Simulation summary

Calculations on In$_{2}$Al$_{2}$N$_{3}$P [Cm, No. 8] with DFT-PBEsol yield an E$_{f}$ of -0.45 eV/atom. Calculations on Hf3ZrTi2N6 [Pm] with DFT (LDA) yield a theoretical bandgap energy of 0.00 eV. Calculations on a 2D form of 3R-molybdenum disulphide [R3m, No. 160] (3L) with PBE+D3(BJ) (remark: doubtful) yield an ionization potential of 5.16 eV. In the lab, MoS2 (2H monolayer, P63/mmc) shows an ionisation energy of 6.02 eV (monolayer, UPS). With DFT-PBE, we obtain for sodium bismuth sulfide [R-3m, No. 166] (remark: doubtful: it includes the strain energy of another functional's geometry) an E$_{f}$ of -0.74 eV/atom. With DFT (LDA), we obtain for a (001)-oriented orthorhombic SrCuO$_{2}$ surface (film thickness 4.0 Å) a CBM depth below vacuum of 4.01 eV. With DFT-r2SCAN, we obtain for a (110)-oriented Fe$_{3}$CoB$_{2}$ surface [Fmm2, No. 42] (film thickness 7.2 Å) a density of electronic states g(E) within roughly 0.2 eV on either side of the Fermi level of 0.531 states/eV per atom, a spin polarisation near the Fermi level of -52.15 % and a highest spin moment of any atom of 2.839 μB. With PBE+D3(BJ), we obtain for HfSeTe [P-3m1, No. 164] a density of electronic states g(E) within roughly 0.2 eV on either side of the Fermi level of 0.210 states/eV per atom. With PET-OMat-S (machine-learned potential), we obtain for ScNbSi$_{2}$ [Pmn2$_{1}$, No. 31] a bulk modulus B$_{0}$ of 135 GPa. Calculations on LiNiCdIn [F-43m, No. 216] with PW91 (remark: doubtful: it includes the strain energy of another functional's geometry) yield an E$_{f}$ of -0.19 eV/atom. With DFT-PBEsol, we obtain for ZrMoTi$_{6}$S$_{16}$ [Immm, No. 71] (remark: doubtful: it includes the strain energy of another functional's geometry) an alloy formation enthalpy from the Cmmm parent compounds ZrTi$_{3}$S$_{8}$ and MoTi$_{3}$S$_{8}$ of 3.328 meV per atom. With Stillinger-Weber (force field), we obtain for Cd$_{5}$Se$_{2}$Te$_{3}$ [I-4m2, No. 119] a volume of 31.4 Å3/atom. With DFT-PBEsol, we obtain for a neutral N-site vacancy (VN) (site 4 of 6) in HfZrN$_{2}$O [Cm, No. 8] (30-atom cell, chemical potentials of the pure elements) a defect formation enthalpy ΔH$_{f}$ of 3.65 eV. Calculations on the (11-20) surface of PdNi [R-3m] (4.0 Å film) with DFT-PBE yield an electron work function of 4.62 eV. With PBE+D3(BJ), we obtain for a 2D form of SbGaSe$_{2}$Te [R3m, No. 160] (1 monolayer) a mean NN distance of 2.763 Å, a thickness excluding van der Waals radii of 6.618 Å and a unit-cell edge length a of 3.929 Å. With DFT-r2SCAN, we obtain for magnesium diselenite [Pbcn, No. 60] (remark: doubtful: it includes the strain energy of another functional's geometry) an E$_{f}$ of -1.45 eV/atom. Calculations on KMg$_{3}$ZnAsO$_{3}$ [Amm2, No. 38] with DFT-PBE yield a CBM effective mass of 0.13 m_0. With DFT (LDA), we obtain for a (111)-oriented fcc nickel surface (film thickness 4.0 Å) an electron work function of 5.47 eV. As measured, it has a work function of 5.22 eV (fcc, single crystal, (111) face, thermionic emission). With MACE-MPA-0 (machine-learned potential), we obtain for In substituting for Pt in CdPtF6 [R-3] (1 in 4) a substitution energy E$_{sub}$ of -3.92 eV. Calculations on a 2D form of InGaS$_{2}$ [P3m1, No. 156] (2L) with DFT-r2SCAN (remark: doubtful) yield an ionization potential of 6.60 eV. With r²SCAN+rVV10, we obtain for CrReO4 [P-43m] (remark: doubtful: it includes the strain energy of another functional's geometry) an E$_{f}$ of -1.55 eV/atom. With DFT-PBE, we obtain for a (11-20)-oriented MgCdS$_{2}$ surface [P3m1, No. 156] (film thickness 10.2 Å) a CBM depth below vacuum of 3.92 eV. Calculations on a 2D form of BiSbSe$_{2}$Te [C2/m, No. 12] (1 monolayer) with vdW-DF-cx yield a CBM depth below vacuum of 4.77 eV. With r²SCAN+D3(BJ), we obtain for a neutral Te-site vacancy (VTe) (next to 3 Bi and 3 Sb) in a sheet of BiSbTe$_{3}$ (supercell size: 35 atoms) a theoretical widest gap in the density of states around E$_{F}$ of 0.701 eV and a theoretical HOMO-LUMO gap of 0.701 eV. With DFT-PBE, we obtain for a (110)-oriented elpasolite Cs$_{2}$KScCl$_{6}$ surface (film thickness 11.7 Å) a theoretical bandgap energy of 3.71 eV.